Crystal & Symmetry & Case & Theory & Result & lab value \\
\hline
OPdTi3 & Cmcm, #63 & - & r²SCAN & density 6.48 g/cm3; formation energy ΔEcp relative to the most competing phases 27 meV/atom; cohesive energy (E_coh) 5.60 eV/atom; density of states at the Fermi level 0.69 per eV per atom & - \\
As16CuSn8Zn7(105) & I-4, #82 & - & r²SCAN & surface energy 0.75 J/m² & - \\
In2Nb5(001) & I4/mmm, #139 & - & the study of adsorption in HSE06+D4 (starting from r2SCAN's structures) & hydrogen adsorption energy E_ads at the HSE06-D4 level -0.90 eV; nitrogen adsorption energy E_ads at the HSE06-D4 level -2.57 eV; hydrogen adsorption energy minus nitrogen adsorption energy using HSE06 with the D4 dispersion correction 1.67 eV & - \\
MnPt4Zn3 & P4/mmm & - & r²SCAN & elastic shear modulus 73 GPa; Young's modulus 195 GPa & - \\
AuIn2Pd & Fm-3m, #225 & - & r²SCAN & enthalpy of formation -0.32 eV/atom & - \\
Hg2Sc7Te2 & Imm2, #44 & - & r2SCAN+rVV10 & bulk modulus 74 GPa & - \\
tetradymite-type Sb2Te2Se & R-3m & start: r²SCAN & GW (G0W0@r2SCAN) & computed electronic band gap 0.42 eV & band gap = 0.34 eV (296 K, optical transmission) \\
Y3InN & Pm-3m & - & r2SCAN+rVV10 & Wulff-averaged surface energy 1.475 J/m²; fraction of the Wulff shape covered by the predominant {hkl} family 54 %; flatness of the equilibrium crystal shape 1; elongation ratio of the Wulff shape 1; ECS sphericity 0.94; formation energy at a particle size of 5 nm -0.959 eV/atom & - \\
Cu2S3SeSiZn & Pc, #7 & - & r²SCAN & total magnetic moment per atom 0.00 μ_B/atom & - \\
ZnAl2GeN4 & I-42m & - & r²SCAN & computed Eg (direct) 3.34 eV & - \\
Tb2Tl & Pmmn, #59 & - & r²SCAN & density 10.25 g/cm3; formation energy ΔEcp relative to the most competing phases 12 meV/atom; density of states at the Fermi level 0.45 per eV per atom & - \\
IrNiSr & Imma, #74 & neutral nickel vacancy, Ni-rich & r²SCAN & E_f 0.82 eV & - \\
FeGa11Se30 & P1, #1 & - & r2SCAN+rVV10 & total magnetic moment per atom 0.00 μ_B/atom & - \\
CdMg2S3 & Cmc21, #36 & - & r2SCAN+rVV10 & enthalpy of formation -1.36 eV/atom & - \\
TbGeBi & Cmcm & - & r2SCAN+rVV10 & density 9.67 g/cm3; formation energy ΔEcp relative to the most competing phases 62 meV/atom; density of states at the Fermi level 0.31 per eV per atom & - \\
Ca2V2O7 & P-1 & - & r²SCAN & hole polaron level above the VBM 2.23 eV; EST (hole) 0.71 eV; O-site self-trapped hole (STH) level above the valence band edge 2.23 eV & - \\